First-principles data

CO2-III, at 6 GPa / BEEF-vdW (remark: without LO-TO splitting) / top optical phonon: 2392 cm⁻¹ [measured: CO2 (alpha-CO2 (cubic), Pa-3): highest zone-centre phonon 2344 cm⁻¹ (film, 65 K, infrared transmission spectroscopy)]
Sc2HfIn (space group P4/mmm) / MS0 / volume: 22.7 Å³ per atom
beta-ZrSi, -1% uniaxial strain along [001] / OFR2 / density of states within about 0.2 eV of the Fermi level: 0.269 states/eV per atom / mean Fermi velocity: 4.880 10⁵ m/s
MgLaAgSn2 (space group I-4m2) / optB88-vdW / density of states within about 0.2 eV of the Fermi level: 0.611 states/eV per atom
C10H7F2N3O (space group P-1, No. 2), at 0.5 GPa / r2SCAN+rVV10 (remark: doubtful) / hole mass (harmonic mean over directions): 2.035 m_e
ordered MgCu2Si0.5Ge0.5S3Se (space group Cm, No. 8), at 10 GPa / r²SCAN / lattice constant a: 9.991 Å / lattice constant b: 7.542 Å / lattice constant c: 7.519 Å / density: 4.419 g/cm³ / mean distance to the nearest neighbour: 2.203 Å / shortest distance from Mg to its first shell of neighbours: 2.364 Å
ordered In1.5Al0.5NAs (space group P3m1, No. 156) / GGA-PBEsol (remark: doubtful: the cell is unstable against strain in DFT) / elastic constant C44: 22.19 GPa / Poisson's ratio (Hill average): 0.393 / Vickers hardness (empirical estimate): 2.760 GPa
BaO (space group P63mc, No. 186) / DD-r2SCANH / computed band gap: 4.55 eV [measured: BaO (Fm-3m): band gap 4.2 eV (single crystal)]